DFT results

- CaCd2Zn2Te5 (R3m), uniaxial strain ε = +1.5% along [0001]: HSE06 mean transverse strain -0.433 %
- ordered ZnSe0.125Te0.875 (P3m1), (10-10) biaxial strain, ε = -1%: Stillinger-Weber (force field) energy relative to the unstrained cell 1.558 meV/atom, mean in-plane stress, positive in tension -0.915 GPa
- Ti2W7 (P-3m1): HSE06 (remark: doubtful: it includes the strain energy of another functional's geometry) formation energy 0.0 eV/atom
- MgS (P63mc), input structure in space group P63mc: LDA energy relative to the P42/mnm structure -26.86 meV/atom
- ZrHf2Se4Te2 (P3m1): r²SCAN+D3(BJ) volume 27 Å³/atom
- KCl3 (R-3m): DD-r²SCANH computed band gap 6.2 eV
- MgGeO3 (P21/m), (001) biaxial strain, ε = +2.4%: HISS computed smallest direct gap 6.195 eV; vs experiment: unstrained MgGeO3 (Pbca): optical gap = 5.68 eV (polycrystal, 295 K, diffuse reflectance)
- HfTiIn (P4/nmm): HISS computed band gap 0.0 eV
- La2CrMoO8 (C2): PBEsol+DMFT largest lasting moment of a d shell in the paramagnet 1.842 μB, largest instantaneous moment of a d shell 2.237 μB
- NaLi3Cl2I2 (C2): r²SCAN highest zone-centre vibration of the computed cell 369.6 cm⁻¹, energy of mixing from Li2ClI and Na2ClI in the I-42d structure 0.975 meV/atom
- Li2CaTiO4 (I-42m): LDA+U volume 11 Å³/atom
- TiBiTe2 (P-6m2): PBEsol elastic constant C12 30.50 GPa, elastic constant C13 22.38 GPa, elastic constant C33 177.7 GPa, elastic constant C44 4.48 GPa, largest spin moment on one atom 0.134 μB, Poisson's ratio (Hill average) 0.352
- δ′-NbN (P63/mmc), -0.75% uniaxial strain along [1-100]: r²SCAN volume 11 Å³/atom; vs experiment: unstrained NbN (P63/mmc): volume = 10.55 Å³/atom (diffraction)
- AlSiTe (R-3m), +1.5% shear deformation between [1-100] and [0001]: r²SCAN+rVV10 energy relative to the unstrained cell 0.236 meV/atom, shear stress 0.197 GPa
- TaSe2H (R3m): rev-vdW-DF2 mean electron effective mass 0.56 m_e
- Al2TeSe4 (I4/m), (001) biaxial strain, ε = +2%: r²SCAN (remark: without LO-TO splitting) highest zone-center phonon frequency 421 cm-1